DFT results

At the r2SCAN level, Mo₃Ag [No. 221] shows an elastic constant C44 of 161.1 GPa, a Drude plasma energy (mean over directions) of 6.752 eV, a resistivity times mean free path, ρλ (mean over directions) of 7.809 10⁻¹⁶ Ω m², a Poisson's ratio (Hill average) of 0.325, a longitudinal speed of sound in a polycrystal of 5.869 km/s and a transverse speed of sound in a polycrystal of 2.991 km/s. According to PBE, rocksalt caesium hydride has an elastic constant C44 of 5.75 GPa, a Poisson's ratio (Hill average) of 0.199, a longitudinal speed of sound in a polycrystal of 2.330 km/s, a transverse speed of sound in a polycrystal of 1.429 km/s and an elastic Debye temperature of 146.1 K. At the PBEsol level, AgInTe2 [I-42d] shows an elastic constant C44 of 20.20 GPa, a Poisson's ratio (Hill average) of 0.353, a longitudinal speed of sound in a polycrystal of 3.257 km/s, a transverse speed of sound in a polycrystal of 1.552 km/s and an elastic Debye temperature of 162.0 K. Measurements on it find a longitudinal speed of sound of 3.12 km/s (at room temperature, by ultrasonic pulse-echo, on a polycrystal), a transverse speed of sound of 1.516 km/s (diamond-like, ceramic, ultrasonic resonance interference) and a Debye temperature of 156 K (chalcopyrite, calorimetric, 0 K value, low-temperature specific heat). According to PBEsol, HfSiO4 [I41/amd] has an elastic constant C44 of 112.2 GPa, a Poisson's ratio (Hill average) of 0.296, a longitudinal speed of sound in a polycrystal of 7.394 km/s, a transverse speed of sound in a polycrystal of 3.982 km/s and an elastic Debye temperature of 600.7 K. According to PBEsol, Pb (elemental lead) [No. 225] has an elastic constant C44 of 19.76 GPa, a Poisson's ratio (Hill average) of 0.380, a longitudinal speed of sound in a polycrystal of 2.358 km/s, a transverse speed of sound in a polycrystal of 1.039 km/s and an elastic Debye temperature of 112.3 K. Measurements on Pb (Fm-3m) find a C44 of 14.4 GPa (single crystal, 293 K, adiabatic, vibrating rod resonance), a Poisson's ratio of 0.44 (fcc, 298 K), a longitudinal speed of sound of 2.16 km/s (polycrystal, 295 K), a transverse speed of sound of 690 m/s (298 K, rolled) and a Debye temperature of 105 K (0 K, from elastic constants). At the PBEsol level, ordered Si₀.₅Ge₀.₅ [No. 164] shows an elastic constant C44 of 42.40 GPa, a Poisson's ratio (Hill average) of 0.232, a Vickers hardness (empirical estimate) of 7.946 GPa, a longitudinal speed of sound in a polycrystal of 6.197 km/s, a transverse speed of sound in a polycrystal of 3.660 km/s and an elastic Debye temperature of 435.6 K. At the PET-OMAD-S (machine-learned potential) level, YB₂C₂ [No. 127] shows an elastic constant C44 of 91.84 GPa, a Poisson's ratio (Hill average) of 0.210, a longitudinal speed of sound in a polycrystal of 8.978 km/s, a transverse speed of sound in a polycrystal of 5.441 km/s and an elastic Debye temperature of 832.0 K. In the lab, it shows a Debye temperature of 680 K (polycrystal, calorimetric, T^3 term of the heat capacity). According to PET-OMAD-S (machine-learned potential), ZnAl₂Se₄ (zinc aluminum selenide) [No. 82] (keeping the CdAl₂Se₄ lattice) has an elastic constant C44 of 31.63 GPa, a Poisson's ratio (Hill average) of 0.191, a longitudinal speed of sound in a polycrystal of 3.925 km/s, a transverse speed of sound in a polycrystal of 2.426 km/s and an elastic Debye temperature of 271.4 K. At the PET-OMAD-S (machine-learned potential) level, ZnGeN₂ (zinc germanium dinitride) [No. 166] shows an elastic constant C44 of 52.98 GPa, a Poisson's ratio (Hill average) of 0.292, a longitudinal speed of sound in a polycrystal of 6.922 km/s, a transverse speed of sound in a polycrystal of 3.751 km/s and an elastic Debye temperature of 589.1 K. According to MACE-MPA-0 (machine-learned potential), PdNiSi4 [P4/mmm] has an elastic constant C44 of 15.06 GPa, a Poisson's ratio (Hill average) of 0.424, a longitudinal speed of sound in a polycrystal of 5.734 km/s, a transverse speed of sound in a polycrystal of 2.088 km/s and an elastic Debye temperature of 286.4 K. According to PBEsol, ScAu [No. 221] has an elastic constant C44 of 57.05 GPa, a Poisson's ratio (Hill average) of 0.328, a longitudinal speed of sound in a polycrystal of 4.097 km/s, a transverse speed of sound in a polycrystal of 2.075 km/s and an elastic Debye temperature of 259.9 K. At the r2SCAN level, NaCl-type tin antimonide shows an elastic constant C44 of 19.96 GPa, a Drude plasma energy (mean over directions) of 8.662 eV, a resistivity times mean free path, ρλ (mean over directions) of 9.902 10⁻¹⁶ Ω m², a Poisson's ratio (Hill average) of 0.274, a longitudinal speed of sound in a polycrystal of 3.770 km/s and a transverse speed of sound in a polycrystal of 2.104 km/s. At the PBEsol level, SrGaGeH [No. 156] shows an elastic constant C44 of 41.96 GPa, a Poisson's ratio (Hill average) of 0.180, a longitudinal speed of sound in a polycrystal of 4.595 km/s, a transverse speed of sound in a polycrystal of 2.870 km/s and an elastic Debye temperature of 355.3 K. According to PBEsol, CdZnSeTe [No. 160] has an elastic constant C44 of 16.29 GPa, a Poisson's ratio (Hill average) of 0.336, a longitudinal speed of sound in a polycrystal of 3.561 km/s, a transverse speed of sound in a polycrystal of 1.769 km/s and an elastic Debye temperature of 194.4 K. At the PBEsol level, tetragonal calcium dicarbide shows an elastic constant C44 of -1.97 GPa. At the PBEsol level, ordered Hf₀.₇₅Zr₀.₂₅N [No. 187] shows an elastic constant C44 of 139.4 GPa, a Poisson's ratio (Hill average) of 0.240, a longitudinal speed of sound in a polycrystal of 6.418 km/s, a transverse speed of sound in a polycrystal of 3.756 km/s and an elastic Debye temperature of 549.1 K.